Relaxed structures from a DFT study of interstitial Al in ZnInGaO4 (R3m); ordered model

They can include metastable forms, forms that only their symmetry keeps from distorting, and reference structures, such as a clean host or a free molecule. Many lattices were held, and may come from another functional.

A supercell with the defect (1 Al, 9 Ga, 9 In, 36 O and 9 Zn atoms, charge +3), relaxed in r2SCAN:
64
Lattice="-4.9757 -8.6182 0 -9.9514 0 0 3.3171 -3.8303 -8.603" pbc="T T T"
Zn -6.593 -9.348 -8.429
Zn -3.499 -3.973 -8.44
Al 0.074 -3.875 -8.389
O -5.019 -10.68 -8.148
O -8.207 -10.582 -8.139
O -1.627 -10.526 -8.072
O -3.308 -7.636 -8.062
O -1.55 -4.707 -8.116
O 1.585 -4.743 -8.09
O -0.003 -7.672 -8.05
O -6.644 -7.516 -8.004
O -5.099 -4.849 -7.995
O 0.007 -3.829 -6.28
O -6.617 -9.552 -6.2
O -3.351 -9.596 -6.206
O -3.33 -3.85 -6.181
Ga -11.614 -10.533 -6.111
Ga -8.268 -10.542 -6.085
O -9.916 -9.599 -6.102
Ga -9.944 -7.673 -6.093
Ga -3.333 -7.673 -6.104
O -8.304 -6.676 -6.062
O -1.659 -6.686 -6.063
Ga -1.666 -4.783 -6.058
O -6.668 -3.831 -6.092
Ga -4.979 -10.525 -6.035
Ga -6.638 -7.622 -6.024
O -4.979 -6.717 -6.018
Ga -8.284 -4.784 -6.022
Ga -5.024 -4.811 -6.02
O -6.674 -1.895 -4.153
O -9.926 -7.677 -4.1
O -6.671 -7.714 -4.078
O -3.334 -7.721 -4.146
O -4.976 -4.768 -4.102
O -8.35 -4.746 -4.101
O -1.626 -4.714 -4.141
O -3.264 -1.898 -4.122
O -0.022 -1.933 -4.132
In -11.668 -6.669 -3.258
In -9.958 -9.635 -3.165
In -8.253 -6.659 -3.114
In -13.283 -9.584 -3.049
In -6.626 -9.585 -2.996
In -4.974 -6.703 -3.04
In -9.959 -3.804 -2.989
In -6.64 -3.814 -3.041
In -3.32 -3.823 -3.016
O -4.977 -8.622 -1.986
O -3.278 -5.761 -2.035
O -6.642 -5.739 -1.996
O -8.29 -2.855 -1.985
O -1.666 -2.861 -1.962
O -4.976 -2.842 -2.006
O -11.55 -8.59 -1.939
O -9.96 -5.803 -1.935
O -8.409 -8.562 -1.697
Zn -10.101 -7.576 -1.067
Zn -13.235 -5.758 -0.062
Zn -4.994 -8.593 -0.024
Zn -6.606 -5.74 -0.024
Zn -8.273 -2.874 -0.031
Zn -4.961 -2.888 -0.048
Zn -1.692 -2.858 -0.004

A supercell with the defect (1 Al, 25 Ga, 25 In, 100 O and 25 Zn atoms, charge +3), relaxed in r2SCAN:
176
Lattice="-8.2929 -4.7879 8.603 0 9.5758 8.603 -8.2929 4.7879 -8.603" pbc="T T T"
Ga -6.626 3.838 -6.095
O -8.304 4.771 -6.132
Ga -8.296 6.702 -6.081
Ga -9.921 3.811 -6.014
O -9.976 3.844 -4.105
O -6.629 3.897 -4.127
O -8.312 6.699 -4.136
In -6.707 1.957 -3.264
In -3.267 1.961 -3.113
In -6.63 7.672 -3.07
In -8.276 10.521 -3.061
In -13.265 1.91 -3.025
In -9.975 1.911 -3.018
In -11.612 4.789 -2.965
In -8.301 4.81 -3.018
In -4.976 4.833 -3.049
In -9.945 7.659 -3.026
O -11.614 2.864 -1.963
O -8.267 2.858 -2.022
O -9.946 5.753 -1.964
O -6.625 5.757 -1.985
O -8.281 8.618 -1.987
O -4.978 2.83 -1.918
Zn -5.156 1.058 -1.046
Zn -14.918 2.872 0.001
Zn -11.598 2.861 0.019
Zn -8.26 2.854 -0.039
Zn -13.269 5.746 0.024
Zn -9.934 5.742 0.018
Zn -6.658 5.818 -0.018
Zn -11.603 8.608 0
Zn -8.287 8.63 -0.017
Zn -9.937 11.454 -0.012
Al -3.239 -0.048 0.221
Zn -4.912 3.132 0.168
O -6.517 1.846 0.455
O -3.345 1.769 0.49
O -13.267 1.901 0.549
O -9.913 1.89 0.538
O -11.599 4.782 0.542
O -8.251 4.768 0.537
O -9.936 7.667 0.549
O -4.951 4.963 0.599
O -6.618 7.705 0.57
O -8.264 10.555 0.559
O -3.3 -0.012 2.335
O -6.655 -0.043 2.398
O -8.234 2.839 2.431
O -4.95 2.91 2.398
O -1.689 2.864 2.449
Ga -11.631 -0.957 2.528
O -13.275 0.003 2.511
O -9.977 -0.007 2.54
Ga -13.263 1.92 2.517
Ga -9.93 1.908 2.514
Ga -6.601 1.895 2.531
O -14.933 2.864 2.498
O -11.589 2.862 2.481
Ga -14.925 4.784 2.517
Ga -11.6 4.783 2.51
Ga -8.275 4.774 2.513
Ga -1.66 4.798 2.534
O -13.263 5.743 2.486
O -9.93 5.734 2.481
O -6.639 5.771 2.538
Ga -13.265 7.661 2.517
Ga -9.951 7.654 2.517
Ga -6.644 7.679 2.527
Ga -3.304 7.688 2.543
O -11.605 8.627 2.499
O -8.297 8.623 2.51
Ga -11.612 10.535 2.523
Ga -8.294 10.523 2.508
Ga -4.966 10.529 2.539
O -9.943 11.507 2.472
Ga -8.359 -1.006 2.581
Ga -4.984 -0.967 2.581
Ga -3.314 1.925 2.58
Ga -4.966 4.868 2.579
O -3.298 5.789 2.579
O -4.972 8.623 2.608
O -6.627 11.487 2.645
O -8.279 -0.953 4.5
O -11.636 -0.926 4.502
O -4.957 -0.928 4.482
O -13.26 1.934 4.467
O -9.923 1.928 4.464
O -6.591 1.889 4.456
O -3.333 1.883 4.481
O -14.922 4.785 4.463
O -11.605 4.785 4.456
O -8.289 4.756 4.463
O -4.973 4.772 4.498
O -1.655 4.766 4.485
O -9.963 7.645 4.467
O -13.263 7.658 4.464
O -6.674 7.667 4.501
O -3.286 7.7 4.546
O -8.348 10.496 4.476
O -11.617 10.552 4.467
O -4.952 10.52 4.563
In -11.6 2.886 5.532
In -13.261 5.741 5.528
In -9.958 5.731 5.531
In -14.909 8.61 5.542
In -11.617 8.609 5.533
In -4.99 8.551 5.49
In -8.274 -2.878 5.57
In -9.943 0.025 5.557
In -6.629 0.002 5.603
In -8.284 2.867 5.558
In -4.975 2.866 5.602
In -6.652 5.725 5.556
In -3.303 5.73 5.567
In -8.331 8.596 5.554
In -1.612 8.591 5.575
O -9.952 -1.907 6.615
O -6.625 -1.917 6.625
O -11.607 0.97 6.612
O -8.289 0.965 6.625
O -4.979 0.959 6.646
O -13.261 3.834 6.604
O -9.949 3.829 6.61
O -6.639 3.823 6.625
O -3.311 3.823 6.624
O -14.915 6.696 6.601
O -11.609 6.695 6.604
O -8.302 6.694 6.612
O -4.983 6.697 6.614
O -1.65 6.705 6.627
O -13.262 9.565 6.617
O -9.957 9.562 6.618
O -6.6 9.597 6.684
O -3.462 9.658 6.939
Zn -14.903 6.691 8.549
Zn -9.93 -1.903 8.585
Zn -11.561 1.049 8.572
Zn -8.295 0.962 8.606
Zn -9.95 3.831 8.575
Zn -6.641 3.829 8.606
Zn -13.262 3.85 8.563
Zn -8.348 6.615 8.572
Zn -11.625 6.69 8.563
Zn -4.976 6.67 8.582
Zn -16.552 9.577 8.594
Zn -13.276 9.568 8.586
Zn -10.026 9.562 8.584
Zn -6.831 9.39 8.774
O -4.866 8.712 9.092
O -1.725 8.653 9.104
O -8.302 -2.882 9.152
O -9.981 -0.001 9.16
O -6.644 -0.004 9.152
O -11.615 2.921 9.185
O -8.305 2.879 9.163
O -4.977 2.884 9.152
O -13.275 5.749 9.196
O -9.997 5.726 9.185
O -6.65 5.77 9.16
O -3.314 5.755 9.152
O -8.435 8.508 9.203
O -14.932 8.584 9.163
O -11.641 8.584 9.173
O -8.297 0.953 11.105
Ga -8.285 2.868 11.132
O -6.633 3.836 11.106
Ga -9.969 5.72 11.146
Ga -6.645 5.741 11.138
O -4.984 6.732 11.053
O -9.943 3.825 11.161
O -11.612 6.699 11.212
O -8.322 6.664 11.183
O -8.273 2.861 13.087
O -6.615 5.753 13.089
O -9.971 5.698 13.15
O -8.291 4.778 15.232

A supercell with the defect (1 Al, 9 Ga, 9 In, 36 O and 9 Zn atoms, charge +3), relaxed in HSE06:
64
Lattice="-4.9688 -8.6062 0 -9.9376 0 0 3.3125 -3.825 -8.6122" pbc="T T T"
Zn -6.58 -9.348 -8.419
Zn -3.485 -3.968 -8.436
Al 0.078 -3.872 -8.39
O -5.008 -10.672 -8.147
O -8.187 -10.575 -8.137
O -1.622 -10.517 -8.063
O -3.301 -7.634 -8.054
O -1.541 -4.699 -8.115
O 1.582 -4.738 -8.086
O 0.004 -7.667 -8.044
O -6.631 -7.517 -7.995
O -5.083 -4.844 -7.986
O 0.011 -3.826 -6.264
O -3.344 -9.588 -6.189
O -6.602 -9.548 -6.185
O -3.316 -3.846 -6.168
Ga -11.595 -10.526 -6.106
Ga -8.253 -10.531 -6.072
O -9.897 -9.59 -6.094
Ga -9.925 -7.666 -6.093
Ga -3.325 -7.667 -6.101
O -8.288 -6.67 -6.053
O -1.651 -6.679 -6.062
Ga -1.657 -4.781 -6.05
O -6.656 -3.833 -6.084
Ga -4.965 -10.516 -6.016
Ga -6.625 -7.616 -6.017
O -4.969 -6.713 -6.01
Ga -8.269 -4.782 -6.014
Ga -5.012 -4.809 -6.014
O -9.909 -7.671 -4.092
O -6.659 -7.709 -4.07
O -3.321 -7.712 -4.139
O -4.964 -4.766 -4.1
O -8.332 -4.744 -4.095
O -1.619 -4.718 -4.135
O -6.659 -1.897 -4.146
O -3.257 -1.897 -4.109
O -0.016 -1.936 -4.12
In -11.647 -6.664 -3.253
In -9.942 -9.627 -3.163
In -8.236 -6.653 -3.116
In -13.258 -9.574 -3.049
In -6.609 -9.578 -2.995
In -4.962 -6.698 -3.043
In -9.939 -3.806 -2.988
In -6.625 -3.814 -3.04
In -3.31 -3.823 -3.017
O -4.963 -8.614 -1.993
O -3.271 -5.756 -2.042
O -6.626 -5.735 -2.006
O -8.273 -2.855 -1.99
O -1.657 -2.863 -1.969
O -4.964 -2.845 -2.013
O -11.527 -8.584 -1.94
O -9.938 -5.8 -1.937
O -8.388 -8.556 -1.695
Zn -10.073 -7.573 -1.076
Zn -13.212 -5.757 -0.06
Zn -4.984 -8.587 -0.022
Zn -6.595 -5.74 -0.025
Zn -8.261 -2.875 -0.028
Zn -4.949 -2.889 -0.046
Zn -1.685 -2.858 -0.004

A supercell with the defect (1 Al, 9 Ga, 9 In, 36 O and 9 Zn atoms, charge +3), relaxed in PBEsol:
64
Lattice="-4.9748 -8.6167 0 -9.9497 0 0 3.3166 -3.8296 -8.5971" pbc="T T T"
Zn 1.629 -6.696 -8.592
Zn -6.585 -9.357 -8.413
Zn -3.488 -3.978 -8.427
Al 0.078 -3.878 -8.37
O -5.004 -10.669 -8.129
O -8.209 -10.581 -8.125
O -1.621 -10.527 -8.059
O 1.6 -4.753 -8.078
O -1.552 -4.725 -8.1
O 0.001 -7.677 -8.039
O -3.301 -7.641 -8.048
O -6.637 -7.522 -7.992
O -5.09 -4.853 -7.984
O 0.013 -3.834 -6.276
O -6.612 -9.557 -6.187
O -3.343 -9.599 -6.192
O -3.323 -3.853 -6.171
Ga -11.606 -10.538 -6.097
Ga -8.263 -10.545 -6.068
O -9.91 -9.602 -6.086
Ga -9.937 -7.677 -6.083
Ga -3.328 -7.677 -6.091
O -8.297 -6.682 -6.05
O -6.66 -3.837 -6.082
Ga -4.971 -10.526 -6.017
Ga -6.632 -7.626 -6.01
O -4.973 -6.721 -6.005
O -1.653 -6.692 -6.044
Ga -8.275 -4.79 -6.01
Ga -5.016 -4.815 -6.008
Ga -1.661 -4.79 -6.047
O -9.918 -7.68 -4.086
O -6.664 -7.717 -4.063
O -3.332 -7.724 -4.131
O -4.97 -4.773 -4.091
O -8.343 -4.749 -4.089
O -1.621 -4.716 -4.13
O -6.669 -1.901 -4.138
O -3.259 -1.903 -4.105
O -0.017 -1.938 -4.116
In -11.661 -6.672 -3.25
In -9.952 -9.637 -3.151
In -8.247 -6.662 -3.1
In -13.277 -9.587 -3.037
In -6.619 -9.588 -2.985
In -4.969 -6.706 -3.029
In -9.952 -3.808 -2.977
In -6.633 -3.819 -3.031
In -3.315 -3.828 -3.005
O -4.972 -8.625 -1.975
O -3.272 -5.765 -2.026
O -6.635 -5.741 -1.986
O -8.283 -2.859 -1.974
O -1.662 -2.865 -1.952
O -4.97 -2.848 -1.997
O -11.548 -8.597 -1.93
O -9.953 -5.799 -1.926
O -8.406 -8.562 -1.689
Zn -10.099 -7.576 -1.066
Zn -13.228 -5.763 -0.056
Zn -4.986 -8.594 -0.015
Zn -6.601 -5.744 -0.016
Zn -8.265 -2.881 -0.022
Zn -4.956 -2.895 -0.042
